Calculated properties

Within evGW@r²SCAN, tetragonal K₂GeCl₆ [I4/m, no. 87] (+1.5% shear strain between [100] and [001]) is found to have a calculated electronic band gap of 5.68 eV.
Within HISS, monoclinic VF₂Cl₂ [P2/c, no. 13] (at 3 GPa) is found to have a calculated electronic band gap of 2.66 eV.
monoclinic ThLi₂Rb₂O₄ [C2/m, no. 12] (+1.5% biaxial strain in the (010) plane) was studied in DSH, where its calculated electronic band gap equals 6.72 eV.
AgAuCuNbTe4 [P222] was studied in hybrid DFT (HSE06), where its calculated electronic band gap equals 1.43 eV.
orthorhombic PdTi₅ [Cmmm, no. 65] was studied in r²SCAN+SOC, where its calculated electronic band gap equals 0.00 eV.
As measured, CsInCl3 (charge-ordered distorted double perovskite, I4/m) has an optical gap of 2.9 eV (300 K, optical absorbance in diamond anvil cell). CsInCl3 [R-3] was studied in MS0, where its calculated electronic band gap equals 2.11 eV.
In experiments on unstrained Ti (P63/mmc), the band gap is 0 eV (a metal, no gap). Ti [P6/mmm] (+1.5% uniaxial strain along [0001], other dimensions held) was studied in hybrid DFT (HSE06), where its calculated electronic band gap equals 0.00 eV.
Measurements on SbNbO4 (Pna21) find a band gap of 3.12 eV (powder). Within PBE0, SbNbO4 [I41/a] is found to have a calculated electronic band gap of 3.55 eV.